DFT results

formula & space group & system & theory & work function [eV] & experimental value \\
\hline
Nb1 Se2 & P6$_3$/mmc & 2D slab, N = 2 layers & SCAN & 5.7 & Nb1 Se2 (P63/mmc): work function = 5.9 eV \\